Within HSE06, a neutral Heᵢ center in YbB₂ (ytterbium diboride) (P6/mmm) (54-atom cell, B-rich growth conditions) (remark: doubtful: it includes the strain energy of another functional's geometry) is found to have a ΔEf of 2.26 eV.
SnCo3Ge2 (P6/mmm) was studied in PET-OMat-S (machine-learned potential), where its mean atomic volume equals 14.8 Å3/atom.
Within PET-MAD-S 1.6+D3(BJ) (machine-learned potential), Br1 I1 (Cmcm) is found to have a modulus of rigidity (Hill average) of 5.81 GPa, a modulus of elasticity (Hill average) of 14.73 GPa and a νH of 0.269.
Al1 Ba1 Ga1 S3 Se1 (Aem2) was studied in r2SCAN, where its hole eff. mass (directional harmonic avg.) equals 0.748 mₑ, its modulus of rigidity (Hill average) equals 19.01 GPa, its modulus of elasticity (Hill average) equals 47.94 GPa, its formation energy referenced to the P4/nbm phases of BaGaAlS₄ and BaGaAlSe₄ equals 4.853 meV/atom, its νH equals 0.261 and its longitudinal sound speed in the polycrystalline material equals 4.026 km s⁻¹.
Within OFR2, L12 TiCo3 (Pm-3m) is found to have a mean atomic volume of 11.2 Å3/atom. Experimentally, TiCo3 (Pm-3m) has a volume of 11.80 Å³/atom (diffraction).
A Ti_V center (site 1 of 2) in N5 Nb1 Ta2 V2 (P3m1) (1 of 8 replaced) was studied in r2SCAN, where its electronic DOS in a window of about ±0.4 eV centered on the Fermi energy equals 0.244 states/eV per atom.
A (110)-oriented surface of Hf1 Mo4 Ta5 (P4/mmm) (6.8 Å thick film) was studied in PBEsol, where its electronic DOS in a window of about ±0.2 eV centered on the Fermi energy equals 1.023 states/eV per atom.
Within r²SCAN+rVV10, a Pb_Al center (site 3 of 3) in Al6 Ru1 (Cmcm) (1 of 24 replaced) is found to have an electronic DOS in a window of about ±0.4 eV centered on the Fermi energy of 0.272 states/eV per atom.